Simulation summary

Formula & Space group & Case & Functional & Volume [Å³/atom] & measured \\
\hline
Cu$_4$AlGa$_3$O$_8$ & P$\bar{3}$m1 & - & PBEsol & 11 & - \\
karrooite (MgTi$_2$O$_5$) & - & P = 9 GPa & rigid-ion Morse (force field) & 11 & MgTi2O5 (Cmcm) at ambient pressure: volume = 11.37 Å³/atom (diffraction) \\
rutile-type ZrO$_2$ & P4$_2$/mnm & -1.5% equibiaxial strain in (001) & PBE & 13 & unstrained ZrO2 (P21/c): volume = 11.74 Å³/atom (diffraction) \\
Mn2PdPtNi4 & Pmm2 & - & PBEsol & 12 & - \\
RuPdGe2 & Pmc21 & - & r2SCAN & 15 & - \\
HfZrSe$_4$ & I$\bar{4}$m2 & P = 4.5 GPa & MACE-MPA-0 (machine-learned potential) & 24 & - \\
YScTa$_2$O$_8$ & P2 & uniaxial [010] strain of +1% & PBEsol & 12 & - \\
HgZn2SeTe2 & I-4m2 & - & PBEsol+D3(BJ) & 28 & - \\
BaCeO$_2$F$_2$ & R3m & +1% equibiaxial strain in (10$\bar{1}$0) & PET-OMat-S (machine-learned potential) & 17 & - \\
hexagonal niobium tungsten telluride (NbWTe4) & P-6m2, No. 187 & biaxially strained by +1% in the (0001) plane & rev-vdW-DF2 & 26 & - \\
β-MoSi2 & P6222 & - & r2SCAN & 13 & MoSi2 (I4/mmm): volume = 13.42 Å³/atom (diffraction) \\
MgZnSe$_2$ & P3m1 & ordered P3m1 structure with 12% unlike-atom pairs & PET-MAD-S 1.6+D3(BJ) (machine-learned potential) & 24 & - \\